| formula | symmetry | system | method | remark | result | experiment |
|---|---|---|---|---|---|---|
| Sn2CuAs3 | Cc | - | r2SCAN+SOC | - | energy of formation -0.11 eV/atom | - |
| ReVS3Te | P3m1 | - | r2SCAN+D3(BJ)-ATM | doubtful: a missing or small moment may come from starting with too little spin, or none | density of states within about 0.2 eV of the Fermi level 0.795 states/eV per atom | - |
| BeTe | F-43m | uniaxial [110] strain of -0.75% | PET-OMat-S (machine-learned potential) | - | lowest optical phonon at the zone centre (negative if imaginary) 459.2 cm⁻¹; mean lattice thermal conductivity at 300 K 80.23 W/(m K); mean lattice thermal conductivity at 300 K with a single isotope of each element 160.9 W/(m K) | - |
| SrCaMgAsP | Cmc21 | - | DFT-PBEsol | - | volume 24.9 Å³/atom | - |
| MgCu2Zn | Fm-3m | - | DFT (LDA) | without LO-TO splitting | top optical phonon 306 cm-1 | - |
| Mg2Nb2IBr7 | Cm | - | DFT-r2SCAN | - | density of states within about 0.4 eV of the Fermi level 0.425 states/eV per atom | - |
| CuRhRuNb | Pmmm | - | DFT-HSE06 | - | lowest optical phonon at the zone centre (negative if imaginary) 125.0 cm⁻¹ | - |
| ZnAg2GeS2Te2 | Fmm2 | - | r2SCAN0+SOC | - | volume 25.7 Å³/atom | - |
| C38-type AlMnGe | - | under biaxial strain of +1% in the (110) plane | DFT-r2SCAN | - | lattice constant a 3.871 Å; lattice constant c 6.037 Å; density 5.674 g/cm³; mean distance to the nearest neighbour 2.542 Å; shortest distance from Al to its first shell of neighbours 2.524 Å; longest distance from Al to its first shell of neighbours 2.758 Å | unstrained AlMnGe (P4/nmm): a = 3.914 Å; unstrained AlMnGe (tetragonal, P4/nmm): density = 5.65 g/cm³ |
| TlNa2SbSe4 | I-42m | - | DFT-PBEsol | - | volume 29.5 Å³/atom | - |
| Pt | P63/mmc | - | DFT-HSE06 | - | lowest optical phonon at the zone centre (negative if imaginary) -26.95 cm⁻¹ | - |
| Cu6NbTi2 | P6/mmm | - | MS2 | - | density of states within about 0.2 eV of the Fermi level 0.503 states/eV per atom | - |
| TaScB4 | Immm | - | DFT-r2SCAN | - | phonon-limited resistivity at 300 K 7.0 μΩ cm | - |
| InNaLi2I4 | P2/m | - | PET-MAD-S 1.6 (machine-learned potential) | - | shear modulus (Hill average) 9.33 GPa; Young's modulus (Hill average) 23.91 GPa; Poisson's ratio (Hill average) 0.281; longitudinal speed of sound in a polycrystal 2.678 km/s; transverse speed of sound in a polycrystal 1.478 km/s; elastic Debye temperature 154.4 K | - |
| Sn3S2Se4 | P-3m1 | - | rVV10 | - | calculated band gap 0.38 eV | - |
| tetragonal TiBaO3 | - | (110) in-plane biaxial strain of -2.4%, no out-of-plane cell relaxation | DFT-r2SCAN | without LO-TO splitting | top optical phonon 527 cm-1 | unstrained TiBaO3 (P4mm): highest zone-centre phonon = 519 cm⁻¹ (polycrystal, Raman) |
| NiTa | P4/mmm | - | DFT-PBEsol | without LO-TO splitting | top optical phonon 225 cm-1 | - |
| AlBP2 | R3m | at 1.5 GPa | r2SCAN-L | - | volume 15.7 Å³/atom | - |
| ZnCa2H3O3F3 | Cm | - | WC | - | calculated band gap 4.29 eV | - |
| alpha-ThSi2-type LaGe2 | I41/amd | uniaxial [001] strain of +0.5% | DFT-PBEsol | - | lowest optical phonon at the zone centre (negative if imaginary) 56.10 cm⁻¹ | - |
| Zn2KCsP2 | P-3m1 | - | PET-OMat-S (machine-learned potential) | - | bulk modulus 35 GPa | - |
| SrRh2As2 | I4/mmm | +1.2% uniaxial strain along [001] | DFT-r2SCAN | - | lowest optical phonon at the zone centre (negative if imaginary) 92.28 cm⁻¹ | - |
| SnHf2SiO8 | I-4m2 | - | DFT-PBEsol | doubtful: the cell and its end members may not have kept one structure | energy of mixing from HfSiO4 and HfSnO4 in the I41/amd structure 34.86 meV/atom | - |
| NaGeCl3 | R3c | under biaxial strain of +1.5% in the (0001) plane | DFT-r2SCAN | - | calculated band gap 4.29 eV | - |
| ZrMoC2 | R3m | - | DFT-PBEsol | - | density of states within about 0.2 eV of the Fermi level 0.090 states/eV per atom | - |
| TaRb2SCl5 | I4mm | - | DFT-PBEsol | doubtful | hole mass (harmonic mean over directions) 1.614 m_e | - |
| KSeO2F | P21/m | +1.6% strain along [100], no Poisson relaxation | DFT-PBEsol | - | lowest optical phonon at the zone centre (negative if imaginary) 46.02 cm⁻¹ | - |
| Zn3Be2S3Se2 | R3m | - | DFT-PBEsol | doubtful | lattice thermal conductivity along the c axis at 300 K 12.07 W/(m K) | - |
| SnTiO4 | I-4m2 | under biaxial strain of +4.5% in the (001) plane | DFT-r2SCAN | - | strain normal to the (001) plane -4.873 % | - |
| La6Sb3Se2S | C2/m | - | DFT-r2SCAN | without LO-TO splitting | top optical phonon 194 cm-1 | - |
| Mo2Ta3 | R-3m | - | HISS | without LO-TO splitting | top optical phonon 254 cm-1 | - |
| NbTiGe2As2 | P4mm | - | r2SCAN+SOC | - | density of states within about 0.4 eV of the Fermi level 0.286 states/eV per atom | - |